compound; symmetry; system; measured; method; result
dreyerite (bismuth orthovanadate); -; -; volume = 14.63 Å³/atom (diffraction); r2SCAN+U; average volume per atom 14.3 Å³/atom
dehydrated dioptase (copper metasilicate); -; -; -; r2SCAN+U+rVV10; "modulus of rigidity (G) 34 GPa; Young's modulus 91 GPa"
ScNi3; P41212; -; -; r2SCAN meta-GGA; "maximum atomic magnetic moment μ_max 0.44 Bohr magnetons; μ_0M_s 0.13 T; magnitude of the spin polarization at the Fermi level 31 %; energy by which FM order is favored over the best competing order 5 meV per magnetic atom"
HfW2B4; Immm; -; -; r2SCAN meta-GGA; average volume per atom 10.1 Å³/atom
Li3Ni2Ga3; R-3m; (0001) facet, without spin polarization; -; r2SCAN meta-GGA; work function φ 3.05 eV
CaCdIn4Se4S4; F-43m; -; -; DD-r2SCANH with spin-orbit coupling; calculated band gap 2.03 eV
1T'-TaTe2; C2/m; -; density = 9.4 g/cm³ (monoclinic, 298 K); r2SCAN+D4; "density ρ 8.92 g/cm³; energy relative to the most stable decomposition products -41 meV/atom; electronic density of states at the Fermi level N(E_F) 0.35 per eV per atom"
InNb3O8; P-1; -; -; r2SCAN+rVV10; average volume per atom 15.4 Å³/atom